Computed values

rVV10 predicts that paraelectric antimony sulfoiodide has a cell volume per atom of 31.1 A^3/atom. Experimentally, it has a volume of 29.73 Å³/atom (diffraction).

PBE+D3 gives γ-copper(I) iodide a highest vibrational frequency at Γ including longitudinal-transverse optical splitting of 155 cm-1 and a wavenumber of the LO mode at the zone centre of 155 cm-1. As measured, it has a zone-centre LO phonon of 18.7 meV, or 151 cm⁻¹ (zincblende, 4 K).

PBEsol predicts that B1 lanthanum antimonide has a cell volume per atom of 33.6 A^3/atom. In the lab, it shows a volume of 34.17 Å³/atom (diffraction).

PBE0 predicts that nickel orthosilicate spinel has a theoretical energy gap of 5.73 eV.

HSEsol predicts that europium iron garnet (Ia-3d) has a bulk modulus of 171 GPa. Experimentally, Eu3Fe5O12 (Ia-3d) has a bulk modulus of 155 GPa (garnet, single crystal, 298 K, from single-crystal stiffnesses).

MS2 gives TeCl4 (C2/c) a heat of formation of -0.68 eV/atom. In the lab, it shows a formation enthalpy of -326.4 kJ/mol (298 K).

HSEsol predicts that rhodochrosite (manganese carbonate) has a length of lattice vector a of 4.738 Å and a c of 15.453 Å. In experiments on MnCO3 (R-3c), a = 4.777, c = 15.664 Å (calcite type (rhodochrosite), 299 K, X-ray diffraction).

HSE06 predicts that orthorhombic YF3 (Pnma) has a heat of formation of -4.33 eV/atom. Experimentally, it has a formation enthalpy of -1718.8 kJ/mol (298 K).

PBE+D3 predicts that TeI4 (I41/amd) has a heat of formation of -0.09 eV/atom. Experiment gives TeI4 (phase not stated) a formation enthalpy of -45.18 kJ/mol (298.15 K, vapour pressure).

revPBE gives zinc oxide (remark: the highest of several in any direction) a wavenumber of the LO mode at the zone centre of 509 cm-1. Experimentally, ZnO (P63mc) has a zone-centre LO phonon of 590 cm⁻¹ (wurtzite).

HSEsol predicts that FeSi-type osmium monosilicide has a heat of formation of -0.55 eV/atom. When OsSi (P213) is measured, the formation enthalpy is -65.2 kJ/mol (298 K).

revTPSS predicts that Ta<sub>4</sub>AlC<sub>3</sub> (P6<sub>3</sub>/mmc) has a cell volume per atom of 12.7 A^3/atom. Experiment gives it a volume of 12.64 Å³/atom (293 K, diffraction).

SCAN predicts that 3C-SiC (F-43m) has a C33 of 414 GPa, a C44 of 262 GPa and a C66 of 262 GPa. Experiment gives it a C44 of 236 GPa.

PBE gives NaCl-type potassium iodide a highest vibrational frequency at Γ including longitudinal-transverse optical splitting of 127 cm-1 and a wavenumber of the LO mode at the zone centre of 127 cm-1. In the lab, KI (Fm-3m) shows a zone-centre LO phonon of 138 cm⁻¹ (NaCl structure, hyper-Raman).

optB86b-vdW predicts that lithium iodide (Fm-3m) has a bulk modulus of 22 GPa. Experiment gives LiI (Fm-3m) a bulk modulus of 19.2 GPa.

rVV10 gives KV<sub>4</sub>O<sub>10</sub> (Cmcm) a m<sub>spin</sub>(V) of 0.20 μ_B.